Calculated properties

Formula & Symmetry & Case & Method & Remark & Result & lab value \\
\hline
orthorhombic CaSe₄Sr & Imma, orthorhombic & - & HSE06 & - & DOS within ~0.4 eV of EF 0.273 states/eV per atom & - \\
triclinic Cl₈Cs₂KPb₂ & P1̄, triclinic & - & AM05 & doubtful: the average over energy may be far from the value at the Fermi level itself, and can even change the other way & DOS within ~0.4 eV of EF 0.321 states/eV per atom & - \\
tetragonal manganese dihydride & I4/mmm, tetragonal & under an applied pressure of 5 GPa & r²SCAN & not the ground state & DOS within ~0.4 eV of EF 0.303 states/eV per atom; maximum local spin moment 3.142 μ_B; orbital magnetic moment of the most magnetic element 0.006 μ_B & - \\
trigonal Mo₂N₄NbTi & P3̄m1, trigonal & same cell size and shape as HfNbMo₂N₄ & v2-sregTM & doubtful: the average over energy may be far from the value at the Fermi level itself, and can even change the other way & DOS within ~0.4 eV of EF 0.576 states/eV per atom & - \\
monoclinic AuCu₅Ge₂Mg₈ & C2/m, monoclinic & under an applied pressure of 2 GPa & r²SCAN & - & DOS within ~0.4 eV of EF 0.263 states/eV per atom & - \\
orthorhombic Al₃As₃Ga₄N₄ & Imm2, orthorhombic & same cell size and shape as Al₃Ga₄N₄P₃ & r²SCAN & - & DOS within ~0.4 eV of EF 0.083 states/eV per atom & - \\
trigonal AuBr₆Cu & P3̄, trigonal & - & r²SCAN & - & DOS within ~0.4 eV of EF 0.819 states/eV per atom; configurational energy (R3̄ ordering taken as zero) 20.81 meV atom⁻¹ & - \\
orthorhombic PtRuTa₂ & Cmmm, orthorhombic & - & PBEsol & - & DOS within ~0.4 eV of EF 0.606 states/eV per atom & - \\
tetragonal Ni₃RuY₄ & I4/mmm, tetragonal & - & SG4 & - & DOS within ~0.4 eV of EF 0.626 states/eV per atom & - \\
monoclinic As₃Lu₃P₂SbSc₃ & Cm, monoclinic & - & HSE12s & - & DOS within ~0.4 eV of EF 0.087 states/eV per atom & - \\
cubic Ce₃Te₄ & I4̄3d, cubic & - & vdW-DF2 & - & DOS within ~0.4 eV of EF 2.153 states/eV per atom; spin polarisation of the electronic states near the Fermi level 83.18 %; maximum local spin moment 1.170 μ_B & ordered moment 0.66 μB (for Ce, 1.5 K, neutron powder diffraction) \\
orthorhombic AgCuGeHgSe₄ & Ama2, orthorhombic & uniaxial [100] strain of -1.2% & WC & - & DOS within ~0.4 eV of EF 0.392 states/eV per atom & - \\
simple cubic silicon & - & initial space group: Pm-3m & GFN1-xTB (tight binding) & - & DOS within ~0.4 eV of EF 0.664 states/eV per atom & - \\
orthorhombic Cu₁₄MoV & Imm2, orthorhombic & same cell size and shape as VMoNi₁₄ & PBEsol & - & DOS within ~0.4 eV of EF 0.572 states/eV per atom; spin polarisation of the electronic states near the Fermi level 6.50 %; maximum local spin moment 1.085 μ_B & - \\
trigonal MoNbTe₄ & P3̄m1, trigonal & (0001) in-plane biaxial strain of +2% & rev-vdW-DF2 & - & DOS within ~0.4 eV of EF 0.464 states/eV per atom; mean in-plane stress σ∥ (positive = tensile) 2.537 GPa & - \\
rhombohedral Co₄Ga₂MnV & R3̄m, rhombohedral & (0001) in-plane biaxial strain of +3% & r²SCAN & - & DOS within ~0.4 eV of EF 0.617 states/eV per atom; spin polarisation of the electronic states near the Fermi level 16.89 %; maximum local spin moment 3.454 μ_B; strain energy Es 25.12 meV atom⁻¹; mean in-plane stress σ∥ (positive = tensile) 10.70 GPa & - \\
orthorhombic AsPPb₂ & Amm2, orthorhombic & - & r²SCAN & - & DOS within ~0.4 eV of EF 0.335 states/eV per atom & - \\
orthorhombic Al₄FeLa & Pmma, orthorhombic & - & PBEsol & - & DOS within ~0.4 eV of EF 0.598 states/eV per atom & - \\
monoclinic Hf₄In₅Pt₂ & P2/m, monoclinic & (001) in-plane biaxial strain of -1.5% & r²SCAN & - & DOS within ~0.4 eV of EF 0.476 states/eV per atom; strain energy Es 5.086 meV atom⁻¹; mean in-plane stress σ∥ (positive = tensile) -2.168 GPa & - \\
NbV7B8 & C2 & +3% biaxial strain in the (001) plane, other dimensions held & r²SCAN & - & DOS within ~0.4 eV of EF 0.375 states/eV per atom; strain energy Es 36.04 meV atom⁻¹; mean in-plane stress σ∥ (positive = tensile) 19.11 GPa & - \\
trigonal C₃GePb₈ & P3m1, trigonal & (0001) in-plane biaxial strain of +1% & LAK & - & DOS within ~0.4 eV of EF 0.388 states/eV per atom & - \\
trigonal NbS₃Se₅W₃ & P3m1, trigonal & under an applied pressure of 2 GPa & OFR2 & - & DOS within ~0.4 eV of EF 0.228 states/eV per atom & - \\
LaZnAlGaGe & P4mm & - & PBEsol & - & DOS within ~0.4 eV of EF 0.445 states/eV per atom & - \\
TaNb10 & C2/m & +1.5% biaxial strain in the (001) plane & PBEsol & - & DOS within ~0.4 eV of EF 1.376 states/eV per atom; strain energy Es 3.979 meV atom⁻¹; mean in-plane stress σ∥ (positive = tensile) 2.627 GPa & - \\